Simulation summary

Q: What does r²SCAN+rVV10 give for LiAsTe2 [C2/c]?
A: The V/N is 26.5 A^3/atom.

Q: What does r²SCANh give for AgMoO2(AsO4) [Pca2_1]?
A: The V/N is 14.0 A^3/atom.

Q: What does r²SCAN+rVV10, for one domain at 0 K give for chalcopyrite-type zinc germanium diphosphide?
A: The unsigned longitudinal piezoelectric modulus d in the c direction is 0.0 pC/N.

Task: estimate the at 0 K, r²SCAN result for wurtzite silver monoiodide.
Answer: largest linear electro-optic coefficient at constant strain 5.13 pm/V, largest n³r at constant strain 51.0 pm/V and clamped n³r/ε in the optimal direction (ε parallel to the applied field) 7.77 pm/V

Q: What does DFT-r2SCAN give for SrLaNi4P4 [P4/mmm]?
A: The formation energy from the elements is -0.96 eV/atom.

Q: What does DFT-r2SCAN give for In3Sn [P4/mmm]?
A: The magnetic moment per atom is 0.00 μB/atom.

Q: What does r²SCAN+rVV10, averaged at 300 K give for GaTeCl [Pnnm]?
A: The average hole effective mass is 0.47 m0.

Task: estimate the r²SCAN+rVV10 result for Hg2Zn3(CN)4Cl2 [Cm].
Answer: formation energy from the elements 0.02 eV/atom

Task: estimate the DFT-r2SCAN result for CeThC2 [R-3m].
Answer: formation energy from the elements -0.30 eV/atom

Q: What does DFT-r2SCAN give for alpha-yttrium sulfofluoride [P4/nmm]?
A: The bulk modulus B is 114 GPa.

Task: estimate the DFT-r2SCAN result for NbVO5 [Pna2_1].
Answer: crystal density 3.24 g/cm³, decomposition energy (negative if stable) -36 meV atom⁻¹ and cohesive energy 6.33 eV/atom

Task: estimate the DFT-r2SCAN result for Sc2GaF9 [P-3m1] (remark: without LO-TO splitting).
Answer: highest Γ-point phonon frequency 678 1/cm

Q: What does r²SCAN+rVV10 give for tetragonal potassium azide?
A: The V/N is 15.8 A^3/atom.
Experiment gives it a volume of 16.62 Å³/atom (diffraction).

Task: estimate the DFT-r2SCAN result for LaCd2 [Imma].
Answer: calculated E_gap 0.00 eV

Q: What does DFT-r2SCAN give for LiGe [P-6m2]?
A: The magnetic moment per atom is 0.00 μB/atom.

Q: What does r²SCAN+rVV10 give for GST225 [R-3m]?
A: The magnetic moment per atom is 0.00 μB/atom.

Q: What does DFT-r2SCAN give for TlCuHfSe3 [Cmcm]?
A: The energy separation between the highest and second-highest valence bands at the VBM k-point is 0.33 eV, the closest approach in energy of the next band to the lowest conduction band in the vicinity of the CBM is 0.00 eV, the minimum splitting between the top two valence bands near the VBM is 0.26 eV, the abs(E_c↑ − E_c↓) is 0.00 eV, the depth of the highest opposite-spin valence state below the valence band maximum is 0.00 eV and the averaged effective mass of the heavier carrier type (electron or hole) is 0.63 m0.

Q: What does DFT-PBEsol give for ZrIrPt [Pnma]?
A: The magnetic moment per atom is 0.00 μB/atom.

Q: What does DFT-HSE06 give for BeAsP [P2_1]?
A: The total (electronic + ionic) dielectric constant is 8.4.

Q: What does DFT-HSE06 give for CsLuO2 [P6_3/mmc]?
A: The calculated E_gap is 4.00 eV.

Task: estimate the DFT-r2SCAN result for potassium difluorodioxoiodate [Pca2_1].
Answer: decomposition energy (negative if stable) -44 meV atom⁻¹

Task: estimate the r²SCAN+rVV10 result for Li2CdI4 [I-42m].
Answer: V/N 35.7 A^3/atom

Task: estimate the rev-vdW-DF2 result for IBr3Cl2 [C2/c].
Answer: crystal density 3.46 g/cm³ and decomposition energy (negative if stable) 105 meV atom⁻¹

Task: estimate the r²SCANh result for Sr2GeS4 [P21].
Answer: formation energy from the elements -1.66 eV/atom